Calculated properties

Calculations on tetragonal ClCs$_2$N$_3$ in P4/mbm, tetragonal with TASK (remark: doubtful) yield a harmonic mean of the directional hole effective masses of 3.084 mₑ.
Calculations on orthorhombic H$_2$SiSr$_3$ in Cmcm, orthorhombic with r²SCAN+rVV10 yield an atomic volume of 25.0 A^3/atom.
Calculations on AuPd3 in Cmmm (at 4.5 GPa) with DFT-PBEsol yield a density of states within about 0.2 eV of the Fermi energy of 1.457 states/eV per atom and an average Fermi velocity of 2.831 10⁵ m/s.
Calculations on trigonal BO$_5$PSr in P3$_2$21, trigonal (at the lattice parameters of BaBPO$_5$) with DFT-PBEsol yield a computed smallest valence-to-conduction band gap at the same k-point of 4.942 eV.
Calculations on Zr6RuIn2 in P-62m with SevenNet-l3i5 (machine-learned potential) yield a bulk modulus K of 92 GPa.
With DFT-r2SCAN, we obtain for monoclinic CdI$_4$Ti$_2$ in C2/m, monoclinic ((001) plane strained biaxially by -0.8%) a lattice constant a of 19.81 Å, a lattice parameter b of 3.705 Å, a lattice parameter c of 6.694 Å, a ρ of 4.841 g cm⁻³, an average nearest-neighbor distance of 2.925 Å and a shortest Cd–neighbor distance in the first coordination shell of 3.705 Å.
With HSE12s, we obtain for monoclinic Mn$_2$O$_7$V$_2$ in C2/c, monoclinic a magnetic moment per atom of 0.91 μ_B/atom.
Calculations on tetragonal CaO$_4$Sb$_2$ in I4/mmm, tetragonal with DFT-PBEsol yield a lowest zone-center optical phonon frequency (negative if imaginary) of -192.4 cm-1, a direction-averaged optical dielectric constant of 7.575 and an orientationally averaged refractive index in the long-wavelength limit of 2.752.
With DFT-r2SCAN, we obtain for orthorhombic BaCu$_2$O$_3$ in Cmmm, orthorhombic a density of states within about 0.2 eV of the Fermi energy of 0.287 states/eV per atom.
Calculations on orthorhombic CoFeMn$_2$ in Imm2, orthorhombic with MEAM (force field) yield a polycrystalline shear modulus in the Voigt-Reuss-Hill approximation of 48.17 GPa, a modulus of elasticity (Hill average) of 131.8 GPa, a ν (Hill average) of 0.369, a longitudinal sound velocity v$_l$ (polycrystalline) of 5.394 km/s, a shear sound speed (polycrystalline) of 2.460 km/s and a Debye temperature (elastic) of 363.5 K.
Calculations on monoclinic B$_4$NP$_2$Sb in Pm, monoclinic with DFT-r2SCAN yield a formation energy from the elements of 0.13 eV/atom.
With PBEsol+SOC, we obtain for tetragonal Br$_4$Cl$_2$Cs$_2$Ru in I4/mmm, tetragonal a computed band gap of 0.00 eV.
Calculations on tetragonal GeMgO$_3$ in P4mm, tetragonal (at the lattice parameters of MgTiO$_3$) with DFT (LDA) yield a computed band gap of 0.51 eV. When unstrained GeMgO3 (Pbca) is measured, the optical gap is 5.68 eV (polycrystal, 295 K, diffuse reflectance).
With DFT-r2SCAN, we obtain for tetragonal AgFe$_8$ in I4/mmm, tetragonal ((001) plane strained biaxially by -3.6%) a density of states within about 0.2 eV of the Fermi energy of 0.595 states/eV per atom, a spin polarization around the Fermi energy of -57.14 % and a largest atomic spin magnetic moment of 2.735 μB.
Calculations on TeAsI in P21/m (+1.2% biaxial strain in the (100) plane) with PET-OMat-S+D3(BJ) (machine-learned potential) yield a strain energy per atom of 1.523 meV/atom and a ⟨σ$_∥$⟩ (tension positive) of 0.632 GPa.
With DFT-PBEsol, we obtain for orthorhombic CoMnV$_6$ in Cmmm, orthorhombic (pressurized to 7.5 GPa) a computed band gap of 0.00 eV.